Computed values

Crystal  Space group  System  Functional  Remark  Computed energy band gap [eV]  observed
cubic PbTiO3  Pm-3m  started as Pm-3m  mBJ  -  2.28  -
MgZnO2  Cm, monoclinic  -  PBEsol  -  1.93  MgZnO2 (alloy, P63mc): band gap = 4.5 eV (film)
Sc2In2AlN5  R3m, rhombohedral  +0.8% biaxial strain in the (0001) plane  PBE  -  1.04  -
CdAs2O6  P-31m, trigonal  +2% biaxial strain in the (0001) plane  r²SCAN  -  2.43  -
SnGeSi  P3m1, trigonal  -1% uniaxial strain along [11-20]  r²SCAN  -  0.00  -
NbW3Se8  P-6m2, hexagonal  -  rVV10  -  0.00  -
Bi2O2ICl  Pmn2_1, orthorhombic  -  HSE06@PBE  -  2.84  Bi2O2ICl (alloy, P4/nmm): band gap = 1.86 eV (optical absorption edge)
Ga2AlBN4  Pm  -  PBEsol+D3(BJ)  -  2.77  -
LaGdO2Te  P3m1, trigonal  -  PBE  -  0.60  -
thiospinel CuFeCr4S8  -  -  PBE  not the ground state  0.00  -
RuCoNiAl6  P-3m1, trigonal  +2% biaxial strain in the (0001) plane  PBEsol  -  0.00  -
MgCdS2  P3m1, trigonal  -  PBE  -  1.90  -
Cd2SeTe  P-4m2, tetragonal  -  B3LYP  -  1.57  -
YAl5N6  P-3m1, trigonal  at 4 GPa  GW (G₀W₀@PBE)  -  1.11  -
InS  Fm-3m, cubic  -  PBEsol  -  0.00  InS (orthorhombic, Pnnm): band gap = 1.9 eV
1T-SnSe2  P-3m1  -1.5% biaxial strain in the (0001) plane, other dimensions held  HSE06@PBE  -  0.91  unstrained SnSe2 (P-3m1): band gap = 1.0 eV